First-principles data

We ran r²SCAN on orthorhombic intermetallic TaNbMo2Al12 in Pmmm (uniaxially strained by -2.4% along [100]) and found that its volume per atom is 15.1 A^3/atom.

We ran GGA-PBE on cubic strontium hafnium lead oxide (Sr2HfPbO6) in Fm-3m and found that its volume per atom is 14.9 A^3/atom.

We ran PET-MAD-S 1.6 (machine-learned potential) on Pb3SiS8 in R-3m (+0.8% biaxial strain in the (0001) plane) and found that its volume per atom is 24.9 A^3/atom.

We ran LDA on 2H-WTe2 and found that its volume per atom is 23.9 A^3/atom.

We ran rev-vdW-DF2 on trigonal titanium molybdenum selenide (TiMoSe4) in P-3m1 and found that its volume per atom is 20.7 A^3/atom.

We ran GGA-PBEsol on cubic potassium vanadium niobium oxide (K2VNbO6) in Fm-3m and found that its volume per atom is 11.7 A^3/atom.

We ran PBEsol+SOC on hexagonal ordered NiAs0.5Sb0.5 in P-6m2 (at a pressure of 6 GPa) and found that its volume per atom is 14.8 A^3/atom.

We ran PBE+rVV10L on Ni3N in P6322 (-2% biaxial strain in the (0001) plane) and found that its volume per atom is 9.7 A^3/atom.

When CoNi3Si8 in Pmmm is calculated with PET-OMAD-S (machine-learned potential), the volume per atom is 12.8 A^3/atom.

When hexagonal titanium rhenium selenide (TiReSe4) in P-6m2 is calculated with PBE+D3(BJ), the volume per atom is 20.2 A^3/atom.

We ran MACE-MPA-0 (machine-learned potential) on rock-salt YBi in Fm-3m and found that its volume per atom is 32.0 A^3/atom.

We ran PET-MAD-S 1.6 (machine-learned potential) on monoclinic Sn4GeS3Te2 in Cm (uniaxially strained by +4.5% along [010]) and found that its volume per atom is 27.9 A^3/atom.

When 2H-SnS2 in P-3m1 (-0.8% biaxial strain in the (0001) plane) is calculated with PBE+D3(BJ), the volume per atom is 22.3 A^3/atom.

When rhombohedral intermetallic PtAu in R-3m is calculated with GGA-PBEsol, the volume per atom is 16.1 A^3/atom.

When wurtzite AlSb ((0001)-plane biaxial strain: +2.4%) is calculated with PBE+D4, the volume per atom is 30.2 A^3/atom. In the lab, unstrained AlSb (F-43m) shows a volume of 28.86 Å³/atom (diffraction).

We ran GGA-PBE on Fe2Ni in Fd-3m and found that its volume per atom is 11.7 A^3/atom.

We ran PET-MAD-S 1.6 (machine-learned potential) on orthorhombic CaLi4B2O6 in Pnnm and found that its volume per atom is 9.9 A^3/atom.

When trigonal barium hafnium zirconium telluride (Ba2HfZrTe6) in P-3m1 (at a pressure of 3 GPa) is calculated with GGA-PBE, the volume per atom is 32.4 A^3/atom.

We ran GGA-PBE on ScSr2TaO6 in Pmm2 and found that its volume per atom is 13.7 A^3/atom.

We ran r²SCAN on orthorhombic titanium platinum palladium silicide (Ti2PtPdSi2) in Pmn2_1 (uniaxially strained by -1.2% along [001]) and found that its volume per atom is 14.7 A^3/atom.

We ran PBE+D3 on ferroelectric NaNO2 (uniaxially strained by -1% along [010]) and found that its volume per atom is 13.5 A^3/atom. In experiments on unstrained NaNO2 (Imm2), the volume is 13.92 Å³/atom (diffraction).

We ran MACE-MPA-0 (machine-learned potential) on tetragonal hafnium titanium zirconium oxide (HfTiZr2O8) in I-42m and found that its volume per atom is 11.4 A^3/atom.

When orthorhombic ordered Ge0.8Si0.2 in Imma ((001)-plane biaxial strain: -3%) is calculated with GFN1-xTB (tight binding), the volume per atom is 23.1 A^3/atom.

When stumpflite (PtSb) ((0001)-plane biaxial strain: +2%) is calculated with r²SCAN, the volume per atom is 21.4 A^3/atom. Measurements on unstrained PtSb (P63/mmc) find a volume of 20.10 Å³/atom (diffraction).